DFT results

At the DFT-PBEsol level, Li2PdO2 in Immm (-0.75% uniaxial strain parallel to [010]) shows an a-axis length of 2.999 Å, a lattice parameter b of 3.737 Å, a c-axis lattice parameter of 9.124 Å, a theoretical density of 4.947 g cm⁻³, a nearest-neighbor distance averaged over all atoms of 1.940 Å and a shortest O–neighbor distance in the first coordination shell of 1.916 Å. Experimentally, Li2PdO2 (Immm) has a = 2.975, b = 3.74, c = 9.354 Å (diffraction, on the paper's own axes). Experimentally, unstrained Li2PdO2 (Li2CuO2 type, Immm) has a density of 4.85 g/cm³ (single crystal, X-ray density, single-crystal X-ray diffraction).